[MACE-MPA-0 (machine-learned potential)] Hf2TiNbN4 (Pmmm, orthorhombic): formation energy = -1.59 eV/atom
[Tersoff (force field)] ordered Ge0.4Si0.6 (R3m, rhombohedral), (0001) in-plane biaxial strain of +2%: volume = 21.7 Å³/atom
[WC] Y3Sc2AlN6 (P3m1), +2.4% uniaxial strain along [11-20] (remark: doubtful: the gap is so narrow that the bands may be crossed or inverted): theoretical band gap = 0.09 eV
[r2SCAN] ZrNbN2 (P4/mmm, tetragonal), (001) in-plane biaxial strain of -4.5%: density of states within about 0.2 eV of the Fermi level = 0.340 states/eV per atom, mean Fermi velocity = 9.774 10⁵ m/s
[PBEsol] CsLuC2O6 (C2/c, monoclinic), 5 GPa: electron effective mass = 1.35 m_e
[PBEsol] geikielite (MgTiO3): bulk modulus = 173 GPa [lab value: bulk modulus 161 GPa (single crystal, high-pressure single-crystal X-ray diffraction)]
[RPBE] AgIn (P-6m2, hexagonal), uniaxially strained by +1.5% along [11-20] (remark: without LO-TO splitting): highest zone-center phonon = 138 cm-1
[LDA] spinel CdCr2S4, ferromagnetic: volume = 18.1 Å³/atom [lab value: CdCr2S4 (Fd-3m): volume 19.05 Å³/atom (diffraction)]
[PBE+U] Na3V5O14 (P31m, trigonal): formation energy = -2.33 eV/atom
[PBEsol] LiH (Fm-3m), +1.8% shear strain between [110] and [001]: theoretical smallest direct gap = 2.723 eV
[PBE+D3] anti-K2NiF4-type Sr4P2O, +4.5% biaxial strain in (001), no Poisson relaxation (remark: doubtful): electron effective mass = 0.17 m_e
[PET-MAD-S 1.6+D3(BJ) (machine-learned potential)] TiS3 (P21/m, monoclinic), (001) in-plane biaxial strain of +0.75%: energy relative to the unstrained cell = 0.919 meV/atom, mean in-plane stress, positive in tension = 1.053 GPa